First-principles data

LDA gives CsMg4As3 (P4/mmm) (remark: doubtful: it includes the strain energy of another functional's geometry) a formation energy per atom of -0.7 eV atom⁻¹. SevenNet-0 (machine-learned potential) gives ordered Pd3AuZn1.5Cd0.5 (I4mm) (remark: doubtful: it relaxed to a cell whose proportions differ from the given one's by over 8%) a V/N of 16 Å³/atom. r²SCAN gives Si2CN4 (Aea2) (+1% biaxial strain in the (001) plane, other dimensions held) a static k value of 6. PBEsol predicts that NaLaGeO4 (P4/nmm) has a formation energy per atom of -2.4 eV atom⁻¹. PET-OMat-S (machine-learned potential) predicts that As2O3 (Fdd2) has a V/N of 20 Å³/atom. In the lab, As2O3 (P21/c) shows a volume of 15.74 Å³/atom (diffraction). HSE06 predicts that HfScCoNi (Amm2) (remark: without LO-TO splitting) has a highest phonon wavenumber at q = 0 (without LO–TO splitting) of 244 cm-1. HISS predicts that CaLaIn4 (Imm2) has a density of states within about 0.2 eV of the Fermi energy of 0.427 states/eV per atom. r²SCAN predicts that M'-LuTaO4 (P2/c) has a V/N of 12 Å³/atom. As measured, LuTaO4 (P2/c) has a volume of 11.92 Å³/atom (diffraction).